Simulation summary

formula & symmetry & case & theory & remark & result & measured \\
\hline
hexagonal CuIn2GeO6 & P-6m2 & (0001) biaxial strain, ε = -1.2% & CHGNet 0.3.0 (machine-learned potential) & - & ΔE vs. the undeformed cell 1.321 meV per atom; mean in-plane normal stress in the tension-positive convention -1.200 GPa & - \\
rhombohedral Lu2SbBi & R-3m & - & DFT (PBEsol) & - & cell volume per atom 27.9 Å³/atom & - \\
cubic VCoSi & F-43m & uniaxial strain ∥ [001]: +1% & DFT (PBE) & - & computed lowest direct band-gap energy E_dir 0.973 eV & - \\
cubic Cu3Ni & Pm-3m & - & EAM (force field) & - & K_0 133 GPa & - \\
hexagonal Al4N3P & P-6m2 & - & GW (G0W0@PBE) & - & computed electronic band gap 0.78 eV & - \\
InGaN2 & P3m1 & - & PBE+D3(BJ) & - & lowest ω_opt(Γ) (< 0 if imaginary) 103.3 cm-1 & - \\
monoclinic Zn2As2O7 & C2/m & - & r2SCAN meta-GGA & - & cell volume per atom 11.9 Å³/atom & Zn2As2O7 (C2/c): volume = 12.13 Å³/atom (240 K, diffraction) \\
tetragonal In4NSb3 & P-4m2 & - & DFT (PBEsol) & - & lowest ω_opt(Γ) (< 0 if imaginary) 23.79 cm-1 & - \\
orthorhombic ordered Si0.5Ge0.5 & Pmm2 & - & mBJ & - & computed electronic band gap 1.05 eV & Si0.5Ge0.5 (alloy, amorphous): optical gap = 1.45 eV (film, hydrogenated a-Si,Ge:H, about 50 at.% Ge, glow discharge, Tauc plot) \\
orthorhombic ZrSnS4 & Cmmm & - & PET-OMat-S (machine-learned potential) & - & lowest ω_opt(Γ) (< 0 if imaginary) -39.24 cm-1 & - \\
tetragonal Sr2BiVO6 & I4/m & - & DFT (PBE) & - & formation energy -2.25 eV per atom & - \\
Al3Sn & I4/mmm & - & r2SCAN meta-GGA & doubtful: it relaxed to a cell whose proportions differ from the given one's by over 8% & density of states within about 0.2 eV of the Fermi energy 0.418 states/eV per atom; average electron speed at the Fermi level 13.32 10⁵ m/s & - \\
tetragonal In5AlP6 & P-4m2 & at 3 gigapascals & HSE06@PBE & - & computed electronic band gap 1.93 eV & - \\
tetragonal Y2CuO4 & I4/mmm & at 8 gigapascals & DFT (PBEsol) & - & dilatation ΔV/V -4.536 % & - \\
monoclinic SnSi3CGe3 & Cm & - & DFT (PBE) & - & lattice parameter a 12.68 angstrom; lattice constant b 3.878 angstrom; unit-cell parameter c 6.705 angstrom; mass per unit volume 4.422 g/cm³; average nearest-neighbor distance 2.206 angstrom; angle between the a and c axes of the conventional cell 99.66 ° & - \\
BiTe & Fm-3m & +1.5% biaxial strain in the (110) plane & PET-OMAD-S (machine-learned potential) & without LO-TO splitting & highest-frequency Γ mode without LO–TO splitting 113 cm-1 & BiTe (P-3m1): highest zone-centre phonon = 128 cm⁻¹ (film, Raman at room temperature) \\
trigonal LaAgOSe & P3m1 & in the LaAgOTe lattice & HSE06+D3(BJ) & - & computed electronic band gap 0.56 eV & - \\
Ge8S3Se5 & C2/m & at 0.5 GPa & DFT (PBE) & - & cell volume per atom 21.4 Å³/atom & - \\
cubic Pb2TiSnO6 & Fm-3m & - & LAK & doubtful: it includes the strain energy of another functional's geometry & formation energy -2.19 eV per atom & - \\
trigonal Ga2NAs & P3m1 & - & PBE+D3 & - & density of states within about 0.2 eV of the Fermi energy 0.145 states/eV per atom & - \\
fluorite-type ScH2 & Fm-3m & - & DFT (PBE) & - & formation energy -0.67 eV per atom & formation enthalpy = -200.4 kJ/mol, or -0.6923 eV/atom (CaF2 type, 298 K) \\
CuAu-ordered GaP0.5As0.5 & - & (001) biaxial strain, ε = -0.8% & HSE06@PBE & - & computed lowest direct band-gap energy E_dir 1.637 eV & GaP0.5As0.5 (alloy, F-43m): smallest direct gap = 2.04 eV (polycrystal, 1e+17 carriers per cm³, 300 K, electroreflectance) \\
MgZnSe2 & Pmn21 & - & DFT (PBEsol) & - & directionally averaged hole effective mass (harmonic mean) 0.366 mₑ; G_H 19.85 GPa; polycrystalline Young's modulus (Hill) 53.22 GPa & - \\
SnTi3Se8 & P-4 & - & DFT-LDA & - & formation energy -0.67 eV per atom & - \\